First-principles data

With an optimally tuned hybrid, we obtain for tetragonal MgAl2S4 in #82 a theoretical electronic band gap of 5.5 eV. As measured, MgAl2S4 (Pnma) has a band gap of 4.33 eV (single crystal, 13 K, optical absorption). With HSEsol, we obtain for rock salt BaTe in #225 a theoretical electronic band gap of 2.2 eV. With HSE06, we obtain for orthorhombic Cs2WS4 in #36 a theoretical electronic band gap of 3.0 eV. With r2SCAN, we obtain for orthorhombic Tl2Co3Se4 in #72 a theoretical electronic band gap of 0.7 eV.